Computed values

Within PET-OMat-S (machine-learned potential), cubic Pt3Au (Pm-3m) is found to have a volume per atom of 16.1 Å³ per atom. Within PBE+D3(BJ), trigonal Sn2PtS6 (P-3m1) is found to have a volume per atom of 20.8 Å³ per atom. In the lab, VMn (Pm-3m) shows a volume of 12.19 Å³/atom (diffraction). VMn (Pm-3m) was studied in GGA-PBE, where its volume per atom equals 11.9 Å³ per atom. Within PET-OMat-S (machine-learned potential), monoclinic Cd3Hg3S5Se (Cm) is found to have a volume per atom of 27.2 Å³ per atom. monoclinic Pb2Ga2Te5 (Cm) was studied in GGA-PBEsol, where its volume per atom equals 32.5 Å³ per atom. Within GGA-PBE, cubic Eu3FeO (Pm-3m) is found to have a volume per atom of 24.1 Å³ per atom. In the lab, unstrained Ag (P63/mmc) shows a volume of 18.04 Å³/atom (diffraction). Within GGA-PBEsol, 4H-Ag ((0001) in-plane biaxial strain of +2.4%) is found to have a volume per atom of 17.1 Å³ per atom. Within GGA-PBEsol, tetragonal Ag5FCl4 (I4/mmm) is found to have a volume per atom of 20.4 Å³ per atom. Within GFN1-xTB (tight binding), trigonal WMoS2Se2 (P-3m1) (+0.5% uniaxial deformation along [1-100]) (remark: doubtful: it relaxed to a cell whose proportions differ from the given one's by over 8%) is found to have a volume per atom of 18.4 Å³ per atom. Within optB88-vdW, Zr3CN2 (C2/m) (C2/m order with 50% unlike pairs) is found to have a volume per atom of 12.6 Å³ per atom. Within PBE+D3(BJ), trigonal Mg3H4Se5 (P-3m1) (pressure: 2 GPa) is found to have a volume per atom of 16.9 Å³ per atom. Within GGA-PBE, monoclinic Hf3SiO8 (C2/m) (remark: doubtful) is found to have a volume per atom of 11.6 Å³ per atom. hexagonal BiSbS4 (P-6m2) was studied in GGA-PBEsol, where its volume per atom equals 22.4 Å³ per atom. tetragonal ordered Hf0.5Ti0.5O2 (P4/mmm) was studied in PBEsol+U, where its volume per atom equals 10.0 Å³ per atom. Within GGA-PBE, tetragonal Ba2Bi (I4/mmm) ((001) in-plane biaxial strain of +1%) is found to have a volume per atom of 47.2 Å³ per atom. Within vdW-DF-cx, hexagonal CaAuAs (P63/mmc) ((10-10) in-plane biaxial strain of +2%) is found to have a volume per atom of 22.8 Å³ per atom. rhombohedral ordered Hf0.5Zr0.5C (R-3m) ((0001) in-plane biaxial strain of +2%) was studied in GGA-PBE, where its volume per atom equals 13.2 Å³ per atom. Experiment gives unstrained Hg (P21/c) a volume of 45.13 Å³/atom (diffraction). Within PBE+D3, hexagonal Hg (P6/mmm) (-1.6% uniaxial deformation along [0001]) is found to have a volume per atom of 28.1 Å³ per atom. Within GGA-PBEsol, monoclinic TiNiCo2Si2 (P21/c) is found to have a volume per atom of 11.8 Å³ per atom. In the lab, unstrained Mo6Co7 (R-3m) shows a volume of 12.90 Å³/atom (diffraction). rhombohedral Mo6Co7 (R-3m) ((0001) in-plane biaxial strain of -0.8%) was studied in GGA-PBEsol, where its volume per atom equals 12.1 Å³ per atom. rhombohedral Fe3Co3S8 (R-3m) ((0001) in-plane biaxial strain of +1.5%) was studied in GGA-PBE, where its volume per atom equals 14.8 Å³ per atom. Within GGA-PBE, rhombohedral La3ScO6 (R-3) is found to have a volume per atom of 16.7 Å³ per atom. Within MACE-MPA-0 (machine-learned potential), trigonal SnSi3C2Ge2 (P3m1) is found to have a volume per atom of 16.0 Å³ per atom. In the lab, unstrained C (Fd-3m) shows a volume of 5.67 Å³/atom (diffraction). rhombohedral C (R-3m) (+0.5% uniaxial deformation along [1-100]) was studied in vdW-DF2, where its volume per atom equals 9.3 Å³ per atom.